LDA gives Cu2HgPbS4 (space group I-42m) (P = 4 GPa) a DOS within ~0.2 eV of EF of 0.226 states/eV per atom.

optB88-vdW gives YTaAl4 (space group F-43m) a DOS within ~0.2 eV of EF of 0.313 states/eV per atom.

PBEsol gives AlTiPt6 (space group P4/mmm) a DOS within ~0.2 eV of EF of 0.492 states/eV per atom, a Hill shear modulus of 112.9 GPa, a VRH Young's modulus of 295.9 GPa, an elastic constant C11 of 380.0 GPa, an elastic constant C12 of 198.3 GPa and an elastic constant C13 of 200.9 GPa.

HSE06 predicts that ordered Zr0.5Ti0.5Al3 (space group P-6m2) has a DOS within ~0.2 eV of EF of 0.421 states/eV per atom.

LDA predicts that Cu2Te2Se (space group R-3m) has a DOS within ~0.2 eV of EF of 0.503 states/eV per atom.

r²SCAN+rVV10 predicts that Mo3SSe2Te3 (space group P3m1) has a DOS within ~0.2 eV of EF of 0.319 states/eV per atom.

WC predicts that MgTi2Sn (space group P4/mmm) has a DOS within ~0.2 eV of EF of 1.029 states/eV per atom and an average vF of 2.962 10⁵ m/s.

LAK gives Sc3S2 (space group R-3m) (-1.2% uniaxial deformation along [0001]) a DOS within ~0.2 eV of EF of 0.774 states/eV per atom.

PBEsol predicts that CuIn2SnBi (space group P3m1) has a DOS within ~0.2 eV of EF of 0.521 states/eV per atom.

r2SCAN gives Ta2Mo3 (space group R-3m) a DOS within ~0.2 eV of EF of 0.444 states/eV per atom.

r²SCAN+D3(BJ) predicts that AgIn2BiS2 (space group I-4m2) has a DOS within ~0.2 eV of EF of 0.107 states/eV per atom.

PBEsol gives Ti5Cu3 (space group P4/mmm) a DOS within ~0.2 eV of EF of 0.808 states/eV per atom, a Hill shear modulus of 51.96 GPa, a VRH Young's modulus of 138.4 GPa, an elastic constant C11 of 197.9 GPa, an elastic constant C12 of 83.90 GPa and an elastic constant C13 of 126.4 GPa.

LDA gives TiNi5Al4 (space group P4/mmm) a DOS within ~0.2 eV of EF of 0.673 states/eV per atom.

PBEsol predicts that LaRuRhAs2 (space group I-4m2) has a DOS within ~0.2 eV of EF of 0.558 states/eV per atom, a Hill shear modulus of 49.28 GPa, a VRH Young's modulus of 129.1 GPa, an elastic constant C11 of 233.9 GPa, an elastic constant C12 of 102.5 GPa and an elastic constant C13 of 83.32 GPa.

r2SCAN gives VRu2 (space group Immm) (under biaxial strain of -0.8% in the (100) plane) a DOS within ~0.2 eV of EF of 1.300 states/eV per atom, an average vF of 3.468 10⁵ m/s, a total energy per atom referenced to zero strain of 2.408 meV atom⁻¹ and a mean in-plane stress (negative in compression) of -3.519 GPa.

rVV10 predicts that Lu2PbF2 (space group R-3m) has a DOS within ~0.2 eV of EF of 0.493 states/eV per atom, an elastic constant C11 of 61.52 GPa, an elastic constant C12 of 13.75 GPa, an elastic constant C13 of 26.87 GPa, an elastic constant C33 of 42.89 GPa and an elastic constant C44 of 5.11 GPa.

r2SCAN gives Ba2ZrFeO6 (space group Fm-3m) a DOS within ~0.2 eV of EF of 0.158 states/eV per atom, a spin polarisation in the vicinity of the Fermi level of 100 % and a maximum site-projected spin moment of 3.470 Bohr magnetons.

r²SCAN+SOC gives BaNiPF (space group P4/nmm) (+1.6% biaxial strain parallel to (001), zero out-of-plane strain) a DOS within ~0.2 eV of EF of 0.374 states/eV per atom, a total energy per atom referenced to zero strain of 4.327 meV atom⁻¹ and a mean in-plane stress (negative in compression) of 2.355 GPa.

LDA predicts that NiB (space group Cmcm) has a DOS within ~0.2 eV of EF of 0.273 states/eV per atom and an average vF of 4.901 10⁵ m/s.

r2SCAN predicts that LaYInAl (space group F-43m) (at the lattice parameters of LaYInZn) has a DOS within ~0.2 eV of EF of 0.414 states/eV per atom and an average vF of 5.307 10⁵ m/s.

HSE06 gives Zr2TaN3 (space group Immm) (at the lattice parameters of Zr2VN3) a DOS within ~0.2 eV of EF of 0.292 states/eV per atom.

As measured, unstrained Ni3Al (cubic Cu3Au type (L1_2), Pm-3m) has an ordered moment of 0.075 μB (for Ni, magnetisation). WC predicts that γ′-Ni3Al (under biaxial strain of +0.8% in the (001) plane) has a DOS within ~0.2 eV of EF of 1.081 states/eV per atom, an average vF of 2.165 10⁵ m/s, a spin polarisation in the vicinity of the Fermi level of -18.18 % and a maximum site-projected spin moment of 0.151 Bohr magnetons.

HSE06 predicts that ordered Ba0.5Sr0.5Zn (space group P4/mmm) has a DOS within ~0.2 eV of EF of 0.645 states/eV per atom and an average vF of 5.336 10⁵ m/s.

r²SCAN+rVV10 gives A15 V3Ge (space group Pm-3n) (uniaxial ε_[110] = +2.4%, ε⊥ = 0) a DOS within ~0.2 eV of EF of 1.365 states/eV per atom, a total energy per atom referenced to zero strain of 6.001 meV atom⁻¹ and a σ_uniaxial (tensile > 0) of 6.343 GPa.

rev-vdW-DF2 predicts that In4NP2As (space group R3m) (P = 6 GPa) has a DOS within ~0.2 eV of EF of 0.079 states/eV per atom.

TPSS gives RuB2-type OsB2 a DOS within ~0.2 eV of EF of 0.201 states/eV per atom.

LDA predicts that CaLa2Mg (space group P4mm) (on the lattice of CaLa2Zn) has a DOS within ~0.2 eV of EF of 1.178 states/eV per atom and an average vF of 2.780 10⁵ m/s.

HSE06 gives Cu3Al5 (space group Pmm2) a DOS within ~0.2 eV of EF of 0.267 states/eV per atom.

HISS predicts that PtIr2CuAl4 (space group P4mm) has a DOS within ~0.2 eV of EF of 0.194 states/eV per atom.

LDA gives Sc2ZrN2 (space group R-3m) a DOS within ~0.2 eV of EF of 0.473 states/eV per atom.

HSE06 gives Nb2CN (space group Pmmn) a DOS within ~0.2 eV of EF of 0.354 states/eV per atom.

r2SCAN gives BaYPt2 (space group Amm2) a DOS within ~0.2 eV of EF of 0.455 states/eV per atom, an average vF of 4.921 10⁵ m/s, a Drude ħω_p (rms average over x, y and z) of 3.630 eV and a ρ0λ averaged over transport directions of 21.72 10⁻¹⁶ Ω m².